Simulation summary

Calculations on Mo<sub>2</sub>AlC MAX phase with DFT-r2SCAN yield a density of states within about 0.2 eV of the Fermi level of 0.457 states/eV per atom.
With DFT-r2SCAN, we obtain for manganese metal (#166) (under 15 GPa) a lattice constant a of 2.422 Å, a lattice constant c of 17.67 Å, a density of 9.150 g/cm³, a mean distance to the nearest neighbour of 2.408 Å, a shortest distance from Mn to its first shell of neighbours of 2.408 Å and a longest distance from Mn to its first shell of neighbours of 2.422 Å. Experimentally, Mn (bcc) at ambient pressure has a density of 7.43 g/cm³ (293 K).
With DFT-PBEsol, we obtain for Ti3Mo2Ni (P4/mmm) a density of states within about 0.2 eV of the Fermi level of 1.068 states/eV per atom, a shear modulus (Hill average) of 39.11 GPa, a Young's modulus (Hill average) of 109.4 GPa, an elastic constant C11 of 250.7 GPa, an elastic constant C12 of 157.5 GPa and an elastic constant C13 of 128.5 GPa.
Calculations on intermetallic LaAu<sub>4</sub> (#139) with PET-OMat-S (machine-learned potential) yield an elastic constant C44 of 9.51 GPa, a Poisson's ratio (Hill average) of 0.434, a longitudinal speed of sound in a polycrystal of 2.850 km/s, a transverse speed of sound in a polycrystal of 0.975 km/s and an elastic Debye temperature of 117.6 K.
Calculations on SnSi3 (Cm) with r²SCANh yield a computed smallest direct gap of 1.223 eV.
Calculations on wurtzite aluminium phosphide (#186) with DFT-HSE06 yield a computed smallest direct gap of 3.230 eV. Experimentally, AlP (F-43m) has a smallest direct gap of 3.62 eV (experimental value from Madelung's handbook).
Calculations on 2H delafossite cuprous aluminate (-0.8% (10-10) biaxial strain) with DFT-HSE06 yield a lattice constant c of 11.20 Å, a density of 5.168 g/cm³, a mean distance to the nearest neighbour of 1.859 Å, a shortest distance from O to its first shell of neighbours of 1.847 Å, a longest distance from O to its first shell of neighbours of 1.910 Å and a strain normal to the (10-10) plane of 0.436 %. Experiment gives unstrained CuAlO2 (P63/mmc) a = 2.863, c = 11.314 Å. Experiment gives unstrained CuAlO2 (rhombohedral, R-3m) a density of 5.104 g/cm³ (X-ray).
Calculations on intermetallic TaAlPt<sub>3</sub> (#63) with r²SCAN+SOC yield a computed band gap of 0.00 eV.
Calculations on intermetallic RbNa<sub>2</sub>Bi (#225) with CAM-B3LYP yield a computed smallest direct gap of 2.510 eV.
Calculations on magnesium aluminum oxide (#63) with GAM yield a volume of 8.8 Å³ per atom. As measured, MgAl2O4 (Fd-3m) has a volume of 9.45 Å³/atom (diffraction).
Calculations on cadmium zinc telluride (CdZn<sub>4</sub>Te<sub>5</sub>) (#156) with DFT-PBEsol yield a computed band gap of 0.87 eV.
Calculations on intermetallic SrLaPd<sub>6</sub>Au<sub>4</sub> (#71) with DFT-r2SCAN (remark: without LO-TO splitting) yield a highest zone-center phonon frequency of 228 cm⁻¹.
With DFT-r2SCAN, we obtain for Cu4SSeTe2 (P3m1) (+2% (10-10) biaxial strain) a volume of 21.7 Å³ per atom.
Calculations on YScC (P2/m) with AM05 yield a density of states within about 0.2 eV of the Fermi level of 0.905 states/eV per atom.
Calculations on Ga<sub>5</sub>P<sub>4</sub>Bi (#160) with SevenNet-0 (machine-learned potential) yield an elastic constant C44 of 9.22 GPa, a Poisson's ratio (Hill average) of 0.375, a longitudinal speed of sound in a polycrystal of 3.960 km/s, a transverse speed of sound in a polycrystal of 1.771 km/s and an elastic Debye temperature of 210.0 K.
Calculations on 4H-zinc sulphide with DFT (LDA) yield a volume of 18.7 Å³ per atom. When it is measured, the volume is 19.81 Å³/atom (4-layer polytype, diffraction).